Computed values

Calculations on a two-dimensional structure of Se$_2$Sn (on the lattice of SnS2) with GGA-PBE yield a calculated energy band gap of 0.54 eV.
Calculations on CoRu (No. 63) with r²SCAN yield a calculated energy band gap of 0.00 eV.
With HSE06, we obtain for CdGeHfO$_6$Zn (No. 146) a calculated energy band gap of 4.02 eV.
With LDA, we obtain for ordered In$_{0.5}$Ga$_{0.5}$N (No. 160) a calculated energy band gap of 0.19 eV. Experiment gives In0.5Ga0.5N (alloy, wurtzite, P63mc) a band gap of 1.75 eV (film, 295 K, optical absorption).
Calculations on CdS (No. 216) (on the lattice of CdSe) with HSE06@PBE yield a calculated energy band gap of 1.56 eV. As measured, unstrained CdS (P63mc) has a band gap of 2.4 eV (bulk).
With PBE0@PBE, we obtain for F$_2$H$_2$LaLi (No. 160) (at 8 GPa) a calculated energy band gap of 4.53 eV.
With GW (G₀W₀@PBE), we obtain for ordered Ge$_{0.5}$Si$_{0.5}$O$_2$ (No. 18) a calculated energy band gap of 5.74 eV.
With GGA-PBE, we obtain for rhombohedral BiFeO3 (R3c) a calculated energy band gap of 1.06 eV.
With B3LYP, we obtain for AlI$_6$Ti (No. 146) (on the lattice of TiCrI6) a calculated energy band gap of 0.79 eV.
With LAK, we obtain for ordered LiFeP$_{0.5}$As$_{0.5}$ (No. 99) (spins ferromagnetic) a calculated energy band gap of 0.00 eV.
Calculations on AuNiSi$_4$ (No. 123) with r²SCAN yield a calculated energy band gap of 0.00 eV.
Calculations on BaS$_3$Sn (No. 160) (on the lattice of SrSnS3) with GGA-PBE yield a calculated energy band gap of 0.16 eV.
With GGA-PBE, we obtain for Ba$_4$InNbO$_8$ (No. 12) a calculated energy band gap of 2.58 eV.
Calculations on Ge2SiN4 (I-42d) (+3% uniaxial strain along [100]) with HSE06@PBE yield a calculated energy band gap of 3.63 eV.
With HSE06, we obtain for ordered Ba$_{0.5}$Sr$_{0.5}$ZrO$_3$ (No. 38) a calculated energy band gap of 4.85 eV.
With HSEsol, we obtain for ordered Hg$_{0.2}$Cd$_{0.8}$S$_{0.8}$Se$_{0.2}$ (No. 119) a calculated energy band gap of 1.60 eV.
Calculations on GeLa$_2$ (No. 194) with LDA yield a calculated energy band gap of 0.00 eV.
Calculations on ordered W$_{0.75}$Mo$_{0.25}$S$_2$ (No. 187) with LDA yield a calculated energy band gap of 0.75 eV. Experiment gives W0.75Mo0.25S2 (alloy, P63/mmc) a band gap of 2.27 eV (1 layer, 300 K, scanning tunnelling spectroscopy).
Calculations on ordered Ge$_{0.2}$Si$_{0.8}$ (No. 12) (+3% uniaxial strain along [010]) with GGA-PBE yield a calculated energy band gap of 0.32 eV. Experimentally, Ge0.2Si0.8 (alloy, amorphous) has an optical gap of 1.62 eV (film, hydrogenated (a-Si1-xGex:H), glow discharge).
Calculations on Br$_2$CsHgI (No. 123) with HSE06 yield a calculated energy band gap of 0.00 eV.
Calculations on S$_2$SeZn$_3$ (No. 156) with HSE06@PBE yield a calculated energy band gap of 2.56 eV.
With HSE06, we obtain for BN (No. 187) a calculated energy band gap of 5.70 eV. In the lab, it shows an optical gap of 6.04 eV (deep-UV cryogenic micro-photoluminescence of the exciton).
With r²SCAN, we obtain for ordered ScTa$_{0.5}$Nb$_{0.5}$O$_4$ (No. 1) a calculated energy band gap of 3.49 eV.
Calculations on Ba3Bi2O6 (I4/mmm) with r²SCAN yield a calculated energy band gap of 0.73 eV.